DFT results

According to r2SCAN, Y4Ta3NbO16 (space group C2) (on the lattice of Sc4Ta3NbO16) has a harmonic mean of the directional hole effective masses of 1.359 m0. At the LDA level, Al₄PtSi (space group P4/mmm) shows a calculated Eg of 0.0 eV. At the PBEsol level, Al₂Mn₃PdZr₂ (space group P3m1) (+0.8% biaxial strain in the (10-10) plane) shows a V/N of 16 Å^3/atom. At the OFR2 level, Al₃Ni₂Y₃Zn (space group P-62m) (remark: doubtful: it includes the strain energy of another functional's geometry) shows a formation energy from the elements of -0.5 eV atom⁻¹. At the PBEsol level, La2AsPO8 (space group I-4) (-1% uniaxial strain along [100]) shows a calculated Eg of 4.3 eV. At the r2SCAN level, CdPbSeTe (space group P-4m2) shows a V/N of 38 Å^3/atom. According to HSE03, wurtzite HgTe (space group P63mc) has a V/N of 36 Å^3/atom. As measured, HgTe (F-43m) has a volume of 33.85 Å³/atom (diffraction). According to PBEsol+SOC, Zr2PbB (space group R-3m) has a N(E) within ~0.2 eV of EF of 0.324 states/eV per atom and a mean Fermi speed of 5.589 10⁵ m/s. According to rVV10, AuF₂Li (space group R-3m) has a calculated Eg of 1.0 eV. At the MACE-MPA-0 (machine-learned potential) level, N₄Nb₇Ta (space group P3m1) (remark: without LO-TO splitting) shows an ω_max(Γ) of 604 cm-1. According to rVV10, C₁₀H₂₀MgO₁₂ (space group P-1) (remark: without LO-TO splitting) has an ω_max(Γ) of 3432 cm-1. According to MACE-MPA-0 (machine-learned potential), Cd7O3Te4 (space group R3m) has a wavenumber of the lowest-lying optical phonon at the Brillouin zone centre (negative if imaginary) of -47.10 cm-1. According to r2SCAN, rock-salt ScP (space group Fm-3m) has a V/N of 19 Å^3/atom. Experiment gives it a volume of 18.74 Å³/atom (diffraction). At the LDA level, Cr (space group Im-3m) (+1% biaxial strain in the (001) plane) shows a V/N of 11 Å^3/atom. Experiment gives unstrained Cr (Im-3m) a volume of 11.99 Å³/atom (diffraction). At the r2SCAN level, HfPb₂Pd₉ (space group P-3m1) shows a V/N of 17 Å^3/atom. At the r2SCAN level, LaMnNSi (space group P4/nmm) (-2.4% uniaxial strain along [001]) (remark: doubtful) shows an orbital magnetic moment μL of the most magnetic species of 0.015 μB, a strain energy of 6.044 meV per atom and a stress along the uniaxial loading direction (positive for tension) of -5.016 GPa. According to r2SCAN, TaW2Ti4Mo2 (space group C2/m) has a N(E) within ~0.2 eV of EF of 1.112 states/eV per atom. At the rVV10 level, IrMn (space group P4/mmm) shows a V/N of 13 Å^3/atom. Experimentally, it has a volume of 13.53 Å³/atom (diffraction). According to rVV10, CrTeBr (space group R3m) has a mass density of 5.311 g/cc, an average nearest-neighbor distance ⟨dNN⟩ of 2.689 Å, an a-axis lattice constant of 3.811 Å, a c-axis lattice parameter of 19.36 Å and a mean Cr-site bond distance (CN = 6) of 2.691 Å. At the r2SCAN level, Co₃Mo₄NiRh₈ (space group Cm) (+1% biaxial strain in the (010) plane) shows a magnetic moment of 0.3 Bohr magnetons per atom. According to r2SCAN, Cu2HgSnSTe3 (space group Cm) has a formation energy from the elements of -0.2 eV atom⁻¹. According to rVV10, C₁₄H₁₀N₄O₄ (space group P-1) has a V/N of 10 Å^3/atom. When it is measured, the volume is 10.53 Å³/atom (298 K, diffraction). At the PBEsol level, ScGa2AlN4 (space group I-4) (remark: without LO-TO splitting) shows an ω_max(Γ) of 660 cm-1. According to PBEsol, HfO₂Se₂Zr (space group Pmm2) (at 8 GPa) has a V/N of 18 Å^3/atom.